Task: estimate the GGA-PBEsol result for Th2SbO2I (P4mm).
Answer: cell volume per atom 21.4 Å^3/atom

Task: estimate the GGA-PBEsol result for TiVO4 (I-4m2) (ε_biax = -2% in the (110) plane).
Answer: cell volume per atom 10.7 Å^3/atom

Q: What does PW91 give for SnSiO4 (Cmmm) (ε_biax = -1.5% in the (010) plane)?
A: The cell volume per atom is 10.1 Å^3/atom.

Q: What does PET-MAD-S 1.6+D3(BJ) (machine-learned potential) give for CaF2 (Pmc21)?
A: The cell volume per atom is 13.9 Å^3/atom.
As measured, CaF2 (Fm-3m) has a volume of 13.59 Å³/atom (298 K, diffraction).

Task: estimate the GGA-PBE result for Ba3VO5 (I4/mcm).
Answer: cell volume per atom 18.0 Å^3/atom

Q: What does rev-vdW-DF2 give for CrPC (R-3m)?
A: The cell volume per atom is 10.9 Å^3/atom.

Task: estimate the MACE-MPA-0 (machine-learned potential) result for K2La2Si3O10 (I4/mmm).
Answer: cell volume per atom 12.0 Å^3/atom

Q: What does rev-vdW-DF2 give for TlBiMo2O6 (Pmm2) (ε_biax = +3% in the (100) plane)?
A: The cell volume per atom is 13.6 Å^3/atom.